First-principles data

MACE-MPA-0 (machine-learned potential) gives AlB2-type ZrB2 in P6/mmm (+2.25% shear strain between [11-20] and [1-100]) a lowest optical phonon at the zone centre (negative if imaginary) of 401.2 cm⁻¹. r2SCAN+D3(BJ)-ATM predicts that Hf2GeTiO8 in Cmm2 has a lowest optical phonon at the zone centre (negative if imaginary) of 84.16 cm⁻¹, a mean electronic relative permittivity of 4.904 and a long-wavelength refractive index (mean over directions) of 2.215. MACE-MPA-0 (machine-learned potential) gives LaAgZn2Al in Imm2 a lowest optical phonon at the zone centre (negative if imaginary) of 66.55 cm⁻¹. SevenNet-0 (machine-learned potential) gives chalcopyrite zinc germanium diarsenide (-2% uniaxial strain along [100]) a lowest optical phonon at the zone centre (negative if imaginary) of 65.15 cm⁻¹. DFT-HSE06 predicts that rhombohedral LaIrCuZn in R3m, #160 has a lowest optical phonon at the zone centre (negative if imaginary) of 70.41 cm⁻¹. DFT-HSE06 gives elemental bismuth-I (+3% uniaxial strain along [1-100]) a lowest optical phonon at the zone centre (negative if imaginary) of 80.84 cm⁻¹. rVV10 gives monoclinic MgMoSe$_{4}$ in C2/c, #15 (+1.5% biaxial strain in the (010) plane) a lowest optical phonon at the zone centre (negative if imaginary) of -38.56 cm⁻¹. DFT-PBEsol gives In5P2As2Sb in I-4m2 a lowest optical phonon at the zone centre (negative if imaginary) of 35.84 cm⁻¹, a mean lattice thermal conductivity at 300 K of 12.40 W/(m K), a lattice thermal conductivity across the c axis at 300 K of 14.36 W/(m K) and a mean lattice thermal conductivity at 300 K with a single isotope of each element of 12.43 W/(m K). DFT-r2SCAN predicts that stannite-type Cu$_{2}$HgGeTe$_{4}$ (on the lattice of Cu2HgSnTe4) has a lowest optical phonon at the zone centre (negative if imaginary) of 38.55 cm⁻¹. DFT-r2SCAN predicts that trigonal Ga$_{4}$In$_{2}$PSb$_{5}$ in P3m1, #156 (+2.4% biaxial strain in the (11-20) plane) has a lowest optical phonon at the zone centre (negative if imaginary) of 27.57 cm⁻¹. DFT-r2SCAN gives PbSc2RuO6 in R3 (+2% biaxial strain in the (0001) plane, other dimensions held) a lowest optical phonon at the zone centre (negative if imaginary) of -414.5 cm⁻¹. DFT-PBEsol gives β-trisilicon tetranitride in P6$_{3}$/m, #176 (+1% uniaxial strain along [0001]) a lowest optical phonon at the zone centre (negative if imaginary) of 171.9 cm⁻¹, a mean lattice thermal conductivity at 300 K of 156.1 W/(m K), a lattice thermal conductivity across the c axis at 300 K of 106.0 W/(m K), a lattice thermal conductivity along the c axis at 300 K of 256.3 W/(m K) and a mean lattice thermal conductivity at 300 K with a single isotope of each element of 163.0 W/(m K). Measurements on unstrained Si3N4 (P63/m) find a thermal conductivity of 29 W/(m K) (ceramic, hot-pressed sintered body) and a thermal conductivity of 69 W/(m K) (in the basal plane, 300 K). Measurements on unstrained Si3N4 (β, P63/m) find a thermal conductivity of 180 W/(m K) (along c, individual grain in sintered ceramic, thermoreflectance microscopy). DFT (LDA) gives trigonal carborundum in P3m1, #156 (+3% biaxial strain in the (11-20) plane) a lowest optical phonon at the zone centre (negative if imaginary) of 161.3 cm⁻¹. DFT-HSE06 predicts that tetragonal ordered Mg$_{0.5}$Zn$_{0.5}$BeS$_{2}$ in P$\bar{4}$2m, #111 (-1% biaxial strain in the (001) plane) has a lowest optical phonon at the zone centre (negative if imaginary) of 119.4 cm⁻¹. DFT-PBEsol gives hexagonal MgLaSn in P6$_{3}$/mmc, #194 a lowest optical phonon at the zone centre (negative if imaginary) of 56.55 cm⁻¹. DFT-PBEsol gives rhombohedral ordered ZnSe$_{0.5}$Te$_{0.5}$ in R3m, #160 (+3% biaxial strain in the (0001) plane, other dimensions held) a lowest optical phonon at the zone centre (negative if imaginary) of 47.97 cm⁻¹.